r²SCAN run on YNiSb in P63mc, temperature: 300 finished: c-axis lattice thermal conductivity at 300 K from the Boltzmann transport equation with r2SCAN = 3.32 W m⁻¹ K⁻¹; vs expt.: YNiSb (F-43m): thermal conductivity 2.3 W/(m K) (300 K, lattice part)